Computed values

PBE predicts that silicon dioxide (Pna2_1) (ε_biax = +3% in the (001) plane) has a longest Si bond length in the first coordination shell of 1.628 angstrom and a perpendicular strain ε_⊥ along the (001) normal of -0.217 %.
rSCAN gives an atomically thin sheet of carbon (strained -3% along both in-plane axes) a calculated E_gap of 0.00 eV.
PBE predicts that intermetallic Co2PdPtCu4 (P4mm) (ε_biax = +1.5% in the (001) plane) has a perpendicular strain ε_⊥ along the (001) normal of -2.287 %.
PBEsol gives TiSi2O6 (C222) a longest Si bond length in the first coordination shell of 1.628 angstrom.
PBEsol predicts that Zr5Al2C3 (R-3m) (-4.5% biaxial strain in the (0001) plane) has a cell length a of 3.154 angstrom, a c lattice constant of 52.97 angstrom, a ρ of 5.963 g/cm^3, an avg. NN distance r_NN of 2.389 angstrom, a distance from zirconium to the closest atom in its first coordination shell of 2.197 angstrom and a longest Zr bond length in the first coordination shell of 2.315 angstrom.
r2SCAN gives wurtzite CdO (P63mc) (remark: without LO-TO splitting) a top zone-centre optical mode of 440 1/cm. In experiments on CdO (rocksalt, Fm-3m), the highest zone-centre phonon is 262 cm⁻¹ (infrared measurements).
PBE gives intermetallic MoMn (R-3m) (remark: not the ground state) a cell length a of 2.774 angstrom, a c lattice constant of 12.64 angstrom, a ρ of 8.920 g/cm^3 and an avg. NN distance r_NN of 2.647 angstrom.
PBEsol predicts that MnOsSn (P63/mmc) has an average volume per atom of 15.8 Å3/atom.
PBE gives cubic perovskite MoBaO3 (Pm-3m) (at 20 GPa) a D(E) averaged from about 0.2 eV below to about 0.2 eV above E_F of 0.341 states/eV per atom.
GW (G0W0@PBE) gives ZrHfO4 (I-4m2) a calculated smallest valence-to-conduction band gap at the same k-point of 6.148 eV.
PBEsol gives V2Nb4C3N3 (P3m1) (ε_biax = +3% in the (11-20) plane) a D(E) averaged from about 0.4 eV below to about 0.4 eV above E_F of 0.525 states/eV per atom, an energy relative to the unstrained structure of 27.89 meV per atom and a mean in-plane normal stress in the tension-positive convention of 13.04 GPa.
PBE gives a sheet of MnFeBr4 (+1% uniaxial strain in its plane, at right angles to a shortest lattice vector) a total DOS at the Fermi energy of 0.771 states/eV per atom, an electron spin polarization in an energy window around E_F of -100 % and a maximum spin magnetic moment on a single atom of 4.426 μ_B.
PBE gives the scandium chromium germanide ScCrGe (Pnma) a total magnetic moment per atom of 0.00 μB per atom.
r2SCAN predicts that ordered HgS0.8Te0.2 (I-4m2) (ε_biax = +2% in the (100) plane) has an average volume per atom of 28.5 Å3/atom.
LDA predicts that PdAuSb (P4/nmm) has a ρ of 11.70 g/cm^3, an avg. NN distance r_NN of 2.681 angstrom, a cell length a of 4.531 angstrom, a c lattice constant of 5.878 angstrom and an average Pd-site bond length (10 nearest neighbors) of 2.924 angstrom.
LDA predicts that the niobium tungsten rhenium sulfide NbW2ReS8 (Pmm2) has a calculated smallest valence-to-conduction band gap at the same k-point of 1.269 eV.